BiInS2 (space group R3m); HSE06; computed band gap 0.6 eV
Nb2Cr3Mo (space group No. 166), +1% biaxial strain in the (0001) plane; HSE06; min. optical phonon freq. at Γ (imag. as negative) 163.4 cm-1
HfTaPt10 (space group No. 12); HSE06; computed band gap 0.0 eV
Bi2CrAlO6 (space group R3); r2SCAN; formation energy per atom -2.0 eV atom⁻¹
chalcopyrite copper gallium diselenide, at 4 GPa; PBEsol (remark: without LO-TO splitting); maximum zone-center phonon frequency (no LO-TO splitting) 264 cm-1 [expt.: CuGaSe2 (chalcopyrite, I-42d) at ambient pressure: highest zone-centre phonon = 273 cm⁻¹ (single crystal, E mode, Raman)]
zinc telluride (space group No. 160); SevenNet-0 (machine-learned potential); atomic volume 30 Å3/atom [expt.: ZnTe (F-43m): volume = 28.22 Å³/atom (diffraction)]
Ta2MoSi (space group No. 40); r2SCAN; computed band gap 0.0 eV
β-Y2Si2O7 (space group C2/m), -2% biaxial strain in the (001) plane; HSE06; computed direct gap E_g,dir 6.792 eV
CdO (space group Fm-3m), +1.6% biaxial strain in the (001) plane, other dimensions held; PBEsol; computed band gap 0.0 eV [expt.: unstrained CdO (Fm-3m): optical gap = 2.1 eV (mostly optical gaps, may exceed electronic gap)]
K2NiF4-type dicalcium silicate, +2% biaxial strain in the (100) plane, other dimensions held; PET-OMat-S (machine-learned potential); min. optical phonon freq. at Γ (imag. as negative) 175.3 cm-1
Fr2RbBiF6 (space group No. 225); HSE12; atomic volume 24 Å3/atom
Pd3Cd2 (space group No. 139); vdW-DF-C09 (remark: doubtful: it includes the strain energy of another functional's geometry); formation energy per atom -0.3 eV atom⁻¹
MgZn4S3Te2 (space group No. 8); r2SCAN; formation energy per atom -0.9 eV atom⁻¹
CoCu2 (space group No. 189); HISS; density of states N(E) averaged over approximately E_F ± 0.2 eV 0.242 states/eV per atom; spin polarization near the Fermi level -13.56 %; maximum local spin moment 1.981 μ_B
HgTe (space group P3221); r2SCAN0; computed direct gap E_g,dir 2.253 eV [expt.: HgTe (zincblende, F-43m): band gap = 0.0 eV (298 K, zero-gap, direct)]
ZrTiAg (space group No. 107); HSE06; min. optical phonon freq. at Γ (imag. as negative) 122.9 cm-1
CdI2-type hafnium disulfide; r2SCAN+D3(BJ); mean phonon thermal conductivity κ_ph at a temperature of 300 K 13.94 W/m·K; κ_ph(300 K) perpendicular to the c axis 19.41 W/m·K; lattice thermal conductivity parallel to c (300 K) 2.995 W/m·K; mean κ_lat of the monoisotopic crystal at T = 300 K 14.05 W/m·K
AgZnGe (space group No. 216); HSE06; density of states N(E) averaged over approximately E_F ± 0.2 eV 0.294 states/eV per atom; mean Fermi speed 12.17 10⁵ m/s; Hill shear modulus 3.79 GPa; polycrystalline Young's modulus (Hill) 11.18 GPa; stiffness matrix element C11 70.98 GPa; stiffness matrix element C12 70.56 GPa
CaAuAl (space group No. 129); PET-MAD-S 1.6 (machine-learned potential); min. optical phonon freq. at Γ (imag. as negative) 67.99 cm-1
MgAgZn (space group P-6m2); HSE06; stiffness matrix element C13 26.04 GPa; stiffness matrix element C33 95.74 GPa; stiffness matrix element C44 23.08 GPa; Voigt-Reuss-Hill Poisson ratio ν_VRH 0.283; longitudinal wave velocity of the polycrystalline aggregate 4.189 km/s; S-wave velocity of the polycrystalline material 2.305 km/s
ZrSn2S2Se4 (space group No. 156), +2.4% uniaxial strain along [0001]; HSE06+D3(BJ) (remark: without LO-TO splitting); maximum zone-center phonon frequency (no LO-TO splitting) 340 cm-1
ZrNi2In (space group No. 194); PBEsol+DMFT; computed band gap 0.0 eV
Ag2P2O7 (space group C2/m); HISS; computed band gap 0.6 eV
MoAu3Zn2 (space group P4/mmm); LDA; density of states N(E) averaged over approximately E_F ± 0.2 eV 0.434 states/eV per atom